Computed values

PBE+U predicts that GeSiO4 in Cc, monoclinic has a volume of 18.1 Å³ per atom.
PBE+U gives Gd2Rh12Sb7 in P-3 a volume of 18.6 Å³ per atom.
DFT (LDA) predicts that Si3C2Ge in P3m1, trigonal has a volume of 12.6 Å³ per atom.
Measurements on unstrained KNbO3 (P4mm) find a volume of 12.98 Å³/atom (diffraction). DFT (PBEsol) predicts that tetragonal potassium niobate (-1.5% uniaxial strain parallel to [110]) has a volume of 12.7 Å³ per atom.
Stillinger-Weber (force field) predicts that ZnCdSeTe in P3m1, trigonal (+1.5% biaxial strain parallel to (11-20)) has a volume of 28.6 Å³ per atom.
GFN1-xTB (tight binding) gives AlGa7As6Sb2 in Pm, monoclinic a volume of 24.9 Å³ per atom.
PBE+D4 gives CdCaAsI in Pmm2, orthorhombic a volume of 37.8 Å³ per atom.
DFT (PBEsol) predicts that NiCoIrSi6 in I4mm, tetragonal (under an applied pressure of 6 GPa) has a volume of 13.1 Å³ per atom.